Benchmark for Ba4CoRe2O12 (R-3m)

### Lattice constant c
| source | value | notes |
|---|---|---|
| PBE+U | 28.1 Å | calculated |
| experiment | 27.77 Å | 295 K, powder X-ray diffraction |

### Net moment
| source | value | notes |
|---|---|---|
| r²SCAN | 0.158 μB/atom | calculated |
| r2SCAN+U | 0.158 μB/atom | calculated |
| PBE+U | 0.158 μB/atom | calculated |
| experiment | 0.08421 μB | saturation moment per atom, powder, 1.8 K, SQUID saturation magnetization |

### Lattice constant a
| source | value | notes |
|---|---|---|
| PBE+U | 5.758 Å | calculated |
| experiment | 5.725 Å | 295 K, powder X-ray diffraction |